First-principles data

With DFT-r2SCAN, we obtain for CoO$_6$Sr$_2$Ta [P6$_3$/mmc] a formation energy of -2.8 eV per atom. With r²SCAN+U, we obtain for Co$_2$O$_8$Ti$_3$ [R$\bar{3}$m] a formation energy of -2.6 eV per atom. With DFT-r2SCAN, we obtain for ClLaS [P4/nmm] a formation energy of -2.6 eV per atom. With r²SCAN+rVV10, we obtain for BaCd3S4 [P3121] a formation energy of -1.2 eV per atom. With DFT-r2SCAN, we obtain for NbO$_5$V [Pnma] a formation energy of -2.6 eV per atom. Calculations on AuLa$_2$ [Pnma] with DFT-r2SCAN yield a formation energy of -0.6 eV per atom. With DFT-r2SCAN, we obtain for GeO$_8$Rh$_2$Zn$_3$ [C2/m] a formation energy of -1.4 eV per atom. Experimentally, Br3CdRb (Pnma) has a formation enthalpy of -727 kJ/mol (by solution calorimetry). With DFT-r2SCAN, we obtain for Br$_3$CdRb [Pnma] a formation energy of -1.4 eV per atom. With r²SCAN+U+rVV10, we obtain for K2Cu3SnO6 [P-3m1] a formation energy of -1.3 eV per atom. Calculations on AgLi$_5$O$_4$ [C2/m] with DFT-r2SCAN yield a formation energy of -1.6 eV per atom. Calculations on HMgP [C2] with DFT-HSE06 yield a formation energy of -0.4 eV per atom. Calculations on GeLiSSe [P$\bar{1}$] with r²SCAN+D4 yield a formation energy of -0.8 eV per atom. With DFT-r2SCAN, we obtain for Pd8CuAg5Hg2 [P4/mmm] a formation energy of -0.1 eV per atom. With r²SCANh, we obtain for Ga$_{24}$In$_8$IrP$_{31}$ [R3m] a formation energy of -0.4 eV per atom. Calculations on N$_8$Sb$_3$Sc$_9$ [P3m1] with DFT-r2SCAN yield a formation energy of -1.8 eV per atom. Calculations on B$_2$CNi$_2$Sc [I4/mmm] with DFT-r2SCAN yield a formation energy of -0.5 eV per atom.